Computed values

Formula, Space group, System, Theory, Calculated electronic band gap [eV], measured
Ba₄AgAuO₆, "Cmcm, orthorhombic", at 10 GPa, r2SCAN meta-GGA, 1.98, -
Hf₂N₂Se, "P6₃/mmc, hexagonal", -, r2SCAN meta-GGA, 0.94, -
Al3Sc2In2N7, I4/mmm, -, B1WC, 1.68, -
Cs₂AuBi, "Cmcm, orthorhombic", -1.5% biaxial strain in the (100) plane, DFT (PBEsol), 0.97, -
Mo₂W₂S₇Te, "P3m1, trigonal", "+1.6% uniaxial strain along [11-20], other dimensions held", r2SCAN meta-GGA, 0.38, -
CHF₃, "P6₃, hexagonal", at 3 GPa, rVV10, 9.55, -
Sr₂MgBr₆, "C2/m, monoclinic", -, DSH, 5.69, -
Ga₂SiO₅, "Pnma, orthorhombic", at 9 GPa, DFT (PBEsol), 3.80, -
InSb, "P6̄m2, hexagonal", -, HSE06 hybrid DFT, 0.00, "InSb (ZnS type, F-43m): band gap 0.17 eV (298 K)"
HfMnAu₆, "C2/m, monoclinic", +1.2% uniaxial strain along [010], HSE06 hybrid DFT, 0.00, -
In₄Al₂N₅P, "P3m1, trigonal", -, HSE12, 0.00, -
CaPb₄Se₅, "I4/m, tetragonal", -, HSE06 hybrid DFT, 1.52, -
Cu5Sn, R32, -, r2SCAN meta-GGA, 0.00, "Cu5Sn (phase not stated): band gap 0 eV (metallic, no gap)"
PbH₄, "C2/c, monoclinic", -, GW (G0W0@r2SCAN), 6.85, -
C₂Cl₄N₃P, "Cmcm, orthorhombic", at 0.5 GPa, MS0, 4.13, -
InGa₆As₆Sb, "R3m, rhombohedral", at 2 GPa, DFT (PBEsol), 0.00, -
BiPO4, I41/a, -, r2SCANh, 5.02, "BiPO4 (P21/c): optical gap 3.8 eV (from a Tauc plot for an indirect gap, at an unstated temperature, by diffuse reflectance, on a powder)"
Mn₃Al₃SiGe₂, "Amm2, orthorhombic", -, MGGAC, 1.05, -
C₆H₁₁NO₅, "P1, triclinic", -, HSE06+D3, 6.58, -
ordered GaAs₀.₄Sb₀.₆, "I4̄m2, tetragonal", -, GW (G0W0@r2SCAN), 0.96, -
Ca₂Sc₃S₆, "C2/m, monoclinic", -, DFT (PBEsol), 0.00, -
PbGeSi, "P3̄m1, trigonal", -2.4% biaxial strain in the (0001) plane, HSE06 hybrid DFT, 0.00, -
ordered AlI₀.₅Br₀.₅, "C2/m, monoclinic", -, HSE06+D3(BJ), 1.10, -
MoCo₃Pt₄, "I4/mmm, tetragonal", -, r2SCAN-L, 0.00, -